* BaTi2O5 in Pnma: DFT-HSE06 calculated Eg (direct) 4.87 eV, calculated electronic band gap Eg with SOC included 4.70 eV, ρ 4.71 g cm⁻³, energy above the convex hull of competing phases -14 meV/atom [observed: BaTi2O5 (C2): optical gap 3.4 eV (roughly, at an unstated temperature, from the optical absorption edge, on a single crystal); BaTi2O5 (monoclinic, C2): density 5.2 g/cm³ (single crystal)]
* orthorhombic GaYBa2Te5 in Cmc2_1, orthorhombic: DFT-HSE06 calculated Eg (direct) 1.08 eV, calculated electronic band gap Eg with SOC included 0.82 eV [observed: band gap 1.08 eV (powder, diffuse reflectance)]
* orthorhombic GaBaF5 in P2_12_12_1, orthorhombic: DFT-HSE06 calculated Eg (direct) 8.54 eV
* orthorhombic Al4ZnCa3O10 in Pca2_1, orthorhombic: DFT-HSE06 calculated Eg (direct) 5.38 eV
* Ge in P43212: DFT-HSE06 calculated Eg (direct) 0.97 eV, calculated electronic band gap Eg with SOC included 0.93 eV, ρ 5.81 g cm⁻³, energy above the convex hull of competing phases 167 meV/atom [observed: density 5880 kg/m³, or 5.88 g/cm³ (γ, tP12, metastable, decompressed from high pressure)]
* monoclinic WSn3O6 in C2/c, monoclinic: DFT-HSE06 calculated Eg (direct) 2.64 eV
* tetragonal Al2SiTe in I-42d, tetragonal: r²SCANh calculated Eg (direct) 1.70 eV, calculated electronic band gap Eg with SOC included 1.58 eV, ρ 3.31 g cm⁻³, energy above the convex hull of competing phases 33 meV/atom
* rhombohedral ordered Ba0.5Sr0.5O in R-3m, rhombohedral: DFT-r2SCAN calculated Eg (direct) 2.94 eV
* zinc-blende yttrium nitride: DFT-HSE06 calculated Eg (direct) 3.25 eV, calculated electronic band gap Eg with SOC included 3.01 eV [observed: YN (Fm-3m): smallest direct gap 1.45 eV (powder, optical absorption edge), band gap 1.5 eV]
* cubic MgLi2Ge in F-43m, cubic: r²SCAN+rVV10 calculated Eg (direct) 1.79 eV
* orthorhombic VCu2RbS4 in Ama2, orthorhombic: DFT-HSE06 calculated Eg (direct) 2.23 eV [observed: band gap 1.45 eV (optical measurement)]
* monoclinic In2ZnCu2S5 in Cm, monoclinic: DFT-HSE06 calculated Eg (direct) 1.16 eV, calculated electronic band gap Eg with SOC included 1.16 eV